compound  symmetry  system  method  result  experiment
PbSc2Te4  R-3m, No. 166  -  HSE06+D3  calculated band gap 0.77 eV  -
ScZrAgGa  F-43m, No. 216  neutral vacancy on the Ga sublattice (V_Ga), Ga-rich  r2SCAN  defect formation energy 2.63 eV  -
VSbO5  Pnma  -  r2SCAN+U  energy of formation -1.94 eV per atom  -
Mg9Hg8Br18  P-3m1  -  an optimally tuned hybrid with spin-orbit coupling  calculated band gap 3.72 eV  -
SbB3N3F3  P21, No. 4  -  r2SCAN+rVV10  volume 12.4 Å³ per atom  -
NaAgSnTe2  P4/nmm  -  HSE06 with spin-orbit coupling  excess of the least direct gap over the band gap by HSE06 with spin-orbit coupling 0.00 eV; narrowing of HSE06's band gap by spin-orbit coupling 0.13 eV  -
Th2C  P-3m1, No. 164  (01-11) slab  r2SCAN  surface energy 1.05 J/m²  -
Fe4Ni5P4  I4/m, No. 87  -  r2SCAN  net moment 0.00 μB per atom  -
Mn5Ge  Cmmm, No. 65  -  r2SCAN  shear modulus 51 GPa; Young's modulus 123 GPa  -
La10Ir23  P-3m1, No. 164  -  r2SCAN  shear modulus 61 GPa; Young's modulus 165 GPa  -
Tl2TiO3  P21/m  (100) surface  r2SCAN  surface energy 0.26 J/m²  -
NiRh3  Pmmn, No. 59  -  r2SCAN  net moment 0.77 μB per atom  -
Ra3SiO5  I4/mcm, No. 140  -  r2SCAN  shear modulus 33 GPa; Young's modulus 87 GPa  -
Sc4V6C9  C2/m, No. 12  (10-2) slab  r2SCAN  surface energy 1.61 J/m²  -
InHf2GeTe2  P63/mmc, No. 194  -  r2SCAN  volume 25.8 Å³ per atom  -
Zn2Sc3In5Sn2O18  P-1, No. 2  -  r2SCAN  net moment 0.00 μB per atom  -
VAs2O5  C2/c, No. 15  -  r2SCAN+U  energy of formation -1.76 eV per atom  -
K3NaLa4O8  R3m, No. 160  -  r2SCAN  energy of formation -2.86 eV per atom  -
Ca3PbTi4O12  R-3, No. 148  -  r2SCAN  energy of formation -3.18 eV per atom  -
Th3UC4  Cmmm, No. 65  -  PBEsol  energy of formation -0.22 eV per atom  -
Be2GeSiN4  I-4, No. 82  -  r2SCAN  energy of formation -1.06 eV per atom  -
Lu2RuAl  P4/mmm, No. 123  -  r2SCAN  calculated band gap 0.00 eV  -
BiSbTeSe2  R3m, No. 160  -  HSE06  calculated least direct gap 0.73 eV  BiSbTeSe2 (tetradymite solid solution, R-3m): band gap = 0.3 eV (77 K, scanning tunneling spectroscopy)
PbAl2O4  Ama2, No. 40  -  r2SCAN  net moment 0.00 μB per atom  -